{"formula": "NaCl (sodium chloride)", "xc": "GW (G0W0 from PBEsol)", "calculated band gap [eV]": 8.09, "observed": "band gap = 8.5 eV (NaCl type)"}
{"formula": "MoWSe4", "case": "two-dimensional crystal", "xc": "PBEsol", "calculated band gap [eV]": 1.55}
{"formula": "ZrAl2SrO6", "sg": "P4/mmm", "case": "at 4 GPa", "xc": "PBE", "calculated band gap [eV]": 1.74}
{"formula": "Mo2SeTe3", "sg": "P3m1", "xc": "HSE06@PBE", "calculated band gap [eV]": 1.03}
{"formula": "Sn3TiS8", "sg": "R-3m", "xc": "vdW-DF-cx", "calculated band gap [eV]": 0.54}
{"formula": "WMoS4", "sg": "P-6m2", "case": "+1.2% uniaxial strain along [0001]", "xc": "GW (G0W0 from LDA)", "calculated band gap [eV]": 1.34, "observed": "unstrained WMoS4 (alloy, P63/mmc): band gap = 1.4 eV (photoluminescence at ambient conditions)"}
{"formula": "Au3KS2", "sg": "C2/m", "xc": "HSE06@PBE", "calculated band gap [eV]": 1.97}
{"formula": "MgGeO2", "sg": "P4mm", "xc": "HSE06@PBE", "calculated band gap [eV]": 2.03}
{"formula": "Zn2MgCdTe4", "sg": "Pmm2", "case": "+3% uniaxial strain along [010]", "xc": "GLLB-SC", "calculated band gap [eV]": 1.81}
{"formula": "SnGeO4", "sg": "Pmn21", "xc": "GW (G0W0 from PBEsol)", "calculated band gap [eV]": 2.09}
{"formula": "Ta3HfC4", "sg": "C2/m", "xc": "LDA", "calculated band gap [eV]": 0.00}
{"formula": "CuAu-ordered Ga2PAs", "xc": "HSE03", "calculated band gap [eV]": 1.75, "observed": "Ga2PAs (alloy, F-43m): band gap = 2.0 eV (300 K)"}
{"formula": "V2Ti2Ta3C7", "sg": "R-3m", "case": "-1.5% biaxial strain in the (11-20) plane", "xc": "PBEsol", "calculated band gap [eV]": 0.00}
{"formula": "LiTaO3 (lithium tantalate)", "sg": "Pnma", "xc": "PBE", "calculated band gap [eV]": 2.49, "observed": "LiTaO3 (R3c): band gap = 4.7 eV"}
{"formula": "2H-tungsten diselenide", "sg": "P6_3/mmc", "case": "-0.5% biaxial strain in the (0001) plane", "xc": "PBE", "calculated band gap [eV]": 0.87, "observed": "unstrained WSe2 (2H, P63/mmc): band gap = 1.2 eV (bulk, indirect)"}
{"formula": "wurtzite gallium arsenide", "sg": "P6_3mc", "xc": "PBEsol0", "calculated band gap [eV]": 1.67, "observed": "GaAs (phase not stated): band gap = 1.43 eV (E0 gap)"}